DFT results

According to r2SCAN, marcasite iron ditelluride (space group Pnnm, no. 58) has a crystal density of 8.12 g/cm^3, an energy above the lowest-energy combination of other phases of 25 meV/atom and a crystal binding energy relative to isolated atoms of 3.13 eV atom⁻¹. Measurements on FeTe2 (Pnnm) find a density of 8.094 g/cm³ (frohbergite, X-ray) and a cohesive energy of 3.02 eV per atom (atomization enthalpy at 298 K, from formation enthalpy). According to HSE06, HgCdAs4 (space group F222, no. 22) has a theoretical minimum direct band gap of 1.03 eV. At the anisotropic Eliashberg theory in r2SCAN level, DyPtIn (space group P-62m) shows an anisotropic Eliashberg Tc (r2SCAN) of 3.9 K. According to HSE06, CdZnSbAs (space group P21/c, no. 14) has a theoretical minimum direct band gap of 0.67 eV. According to r2SCAN+rVV10, CdGeSe3 (space group C2221, no. 20) has a rigidity modulus of 13 GPa and a Young's modulus (Y) of 34 GPa. At the r2SCAN+rVV10 level, InAsSe3 (space group C2/m, no. 12) shows a bulk modulus B0 of 30 GPa. According to r2SCAN, the (10-13) Rb3Au3Zn4 surface (space group P-3m1, no. 164) has a specific surface energy of 0.46 J/m2. According to r2SCAN+rVV10, without spin-orbit coupling, over all directions, Ge3W4S11 (space group P-3, no. 147) has an average electron effective mass of 0.49 m_e. According to HSE06, Li4Cu2NbVS8 (space group P-4m2, no. 115) (temperature: 300) has a c-axis lattice thermal conductivity at 300 K from the Boltzmann transport equation with HSE06 of 7.08 W/mK. At the DD-RSH-CAM with spin-orbit coupling level, wurtsalt ZnZrN2 (space group P3m1) shows a theoretical band gap Eg of 3.37 eV. At the r2SCANh level, HP-Bi2O3 (space group P31c) shows a formation energy of -1.20 eV atom⁻¹. Experiment gives Bi2O3 (monoclinic, P21/c) a formation enthalpy of -574 kJ/mol (298 K). At the r2SCAN+rVV10 level, LaIr4Sn3Sb9 (space group R3, no. 146) shows a rigidity modulus of 66 GPa and a Young's modulus (Y) of 165 GPa. At the a photodiode's simulation (drift-diffusion, with HSE06's gap and AMSET on r2SCAN's bands) level, magnesium tin nitride (MgSnN2) (space group Pbam, no. 55) (wavelength: 470, thickness: 500, diameter: 20, bias: 1.2, gap: HSE06, bands: semilocal) shows a photodiode cut-off frequency of 27.90 GHz, a quantum efficiency under 470 nm illumination of 97 %, a bandwidth-efficiency product of 27.13 GHz and a saturation current density J_sat of 5482.3 A/cm². According to HSE06, WO3 (space group Pbcn) has a volume per atom of 13.9 Å³/atom. In experiments on WO3 (P21/c), the volume is 13.24 Å³/atom (diffraction). At the anisotropic Eliashberg theory in r2SCAN level, Mo7Tc (space group Im-3m, no. 229) (spin-orbit: if heavy) shows an anisotropic Eliashberg Tc (r2SCAN, with any spin-orbit correction) of 10.4 K. At the r2SCAN level, TlCu3Se2 (space group C2/m, no. 12) shows an electronic part of the relative permittivity at the r²SCAN level of 14.68.